Calculated properties

HfNb3O8 (Cmmm, #65) (+1.6% uniaxial strain along [100], other dimensions held) was studied in MACE-MPA-0 (machine-learned potential), where its energy relative to the unstrained cell equals 3.745 meV/atom and its uniaxial stress, positive in tension equals 5.937 GPa.
Within DFT (PBEsol), Ruddlesden-Popper strontium orthotitanate (I4/mmm, #139) is found to have a lattice constant a of 3.876 Å, a lattice constant c of 12.52 Å, a density of 5.069 g/cm³, a mean distance to the nearest neighbour of 2.100 Å, a shortest distance from O to its first shell of neighbours of 1.938 Å and a longest distance from O to its first shell of neighbours of 1.984 Å. Experiment gives it a = 3.884, c = 12.6 Å (K2MgF4 type) and a density of 4.7 g/cm³.
Within DFT (PBEsol), S3Se2Zn5 (R3m, #160) is found to have a hole mass (harmonic mean over directions) of 0.330 m_e.
Within DFT (PBE), C3Ge2Si4Zr (P3m1, #156) is found to have a volume of 14 Å³ per atom.
BaSrTi2O6 (Fm-3m) was studied in DFT-LDA, where its lowest optical phonon at the zone centre (negative if imaginary) equals -73.34 cm⁻¹.
LiNbO3-type zinc metagermanate (+2% biaxial strain in the (0001) plane) was studied in r2SCAN+D3(BJ), where its hole mass (harmonic mean over directions) equals 3.554 m_e.
Within DFT (r2SCAN), simple cubic silicon is found to have a volume of 16 Å³ per atom. When Si (Fd-3m) is measured, the volume is 20.02 Å³/atom (300 K, diffraction).
Within MACE-MPA-0 (machine-learned potential), Ag3Co (P-6m2, #187) is found to have a volume of 16 Å³ per atom.
Within PBE+D3(BJ), CdI2-type hafnium diselenide (+1% biaxial strain in the (0001) plane) is found to have a lowest optical phonon at the zone centre (negative if imaginary) of 99.33 cm⁻¹.
C5NbSi4 (P3m1, #156) was studied in PET-MAD-S 1.6 (machine-learned potential), where its shear modulus (Hill average) equals 129.3 GPa, its Young's modulus (Hill average) equals 320.4 GPa, its elastic constant C11 equals 426.6 GPa, its elastic constant C12 equals 101.4 GPa, its elastic constant C13 equals 77.93 GPa and its elastic constant C33 equals 472.9 GPa.
N3TaW2 (P-6m2, #187) (+2% biaxial strain in the (0001) plane) was studied in DFT (PBE), where its volume equals 11 Å³ per atom.
Within DFT (PBEsol), C2NbTa (P-6m2, #187) is found to have a density of states within about 0.2 eV of the Fermi level of 0.422 states/eV per atom and a mean Fermi velocity of 6.315 10⁵ m/s.